First-principles data

## InAu2Bi (P1)
PET-OMAD-S (machine-learned potential) results
highest zone-centre vibration of the computed cell: 124.4 cm⁻¹

## triclinic SrNa2SiS3Se (P1), on the lattice of SrAg2SiS3Se
PBEsol results
remark: without LO-TO splitting
highest zone-center phonon frequency: 492 cm⁻¹

## tetragonal Ag2SbAlSe4 (I-4)
PET-OMat-S (machine-learned potential) results
remark: without LO-TO splitting
highest zone-center phonon frequency: 313 cm⁻¹

## cubic Cs2ScO6Cl (Fm-3m)
r²SCAN results
formation energy: -0.7 eV per atom

## cubic AuSbSn (F-43m)
N12 results
volume: 25 Å³ per atom

## rhombohedral NaBi2TaO6 (R3), +3% biaxial strain in the (10-10) plane
r²SCAN results
energy relative to the unstrained cell: 5.335 meV/atom
mean in-plane stress, positive in tension: 1.885 GPa

## tetragonal GaAl4N2P3 (I-4m2), +1.6% biaxial strain in the (001) plane
HISS+SOC results
theoretical band gap: 1.2 eV

## SrIn2 (P4/nmm)
PBEsol results
density of states within about 0.2 eV of the Fermi level: 0.320 states/eV per atom
resistivity times mean free path, ρλ (in the basal plane): 21.28 10⁻¹⁶ Ω m²

## monoclinic SrCaZn4Bi4 (C2/m)
SevenNet-l3i5 (machine-learned potential) results
formation energy: -0.3 eV per atom

## Co2NiSn3 (C2/m)
PBEsol results
remark: without LO-TO splitting
highest zone-center phonon frequency: 272 cm⁻¹

## ilmenite NiTiO3 (R-3), +4.5% uniaxial strain along [1-100]
HSE06 results
remark: not the ground state
volume: 10 Å³ per atom
experiment: unstrained NiTiO3 (R-3): volume 10.08 Å³/atom (diffraction)

## triclinic Sn3PO4F3 (P1), on the lattice of Ge3PO4F3
HSE06 results
theoretical smallest direct gap: 4.685 eV
experiment: unstrained Sn3PO4F3 (R3): band gap 4.31 eV (powder, 295 K, diffuse reflectance)

## trigonal ordered Mo0.5W1.5Ta (P-3m1)
PET-OMat-S (machine-learned potential) results
elastic constant C44: 98.79 GPa
Poisson's ratio (Hill average): 0.338
longitudinal speed of sound in a polycrystal: 4.742 km/s
transverse speed of sound in a polycrystal: 2.348 km/s
elastic Debye temperature: 307.1 K

## CsSrScI6 (P312)
r²SCAN results
remark: without LO-TO splitting
highest zone-center phonon frequency: 210 cm⁻¹

## orthorhombic MoB2 (Pmmn)
r²SCAN results
elastic Debye temperature: 882.3 K
experiment: MoB2 (phase not stated): Debye temperature 534 K (calorimetric, low temperature, acoustic modes only convention, low-temperature heat capacity)

## tetragonal ordered Sn0.25Ge0.125Si0.625 (P-42m)
r²SCAN results
formation energy: 0.1 eV per atom

## tetragonal Ga4N3P (I-42m)
SCAN results
theoretical smallest direct gap: 1.037 eV

## GaBNSb (P3m1), +2.4% biaxial strain in the (0001) plane
PET-OMat-S (machine-learned potential) results
energy relative to the unstrained cell: 12.62 meV/atom
mean in-plane stress, positive in tension: 5.169 GPa

## trigonal Hf2Zr2CN3 (P-3m1)
SevenNet-0 (machine-learned potential) results
shear modulus (Hill average): 103.0 GPa
Young's modulus (Hill average): 272.1 GPa
elastic constant C11: 396.2 GPa
elastic constant C12: 191.2 GPa
elastic constant C13: 169.5 GPa
elastic constant C33: 435.2 GPa

## tetragonal TiNbZn2 (P4/mmm)
HSE12 results
bulk modulus: 137 GPa

## cubic VNb3 (Fm-3m)
MACE-MPA-0 (machine-learned potential) results
remark: without LO-TO splitting
highest zone-center phonon frequency: 202 cm⁻¹

## tetragonal LiTl4F5 (I4/m)
r²SCAN results
hole mass (harmonic mean over directions): 1.208 m_e

## cubic Au3VSe4 (P-43m)
PET-MAD-S 1.6 (machine-learned potential) results
volume: 26 Å³ per atom

## tetragonal LuTi2InC (P4/mmm)
r²SCAN results
formation energy: -0.6 eV per atom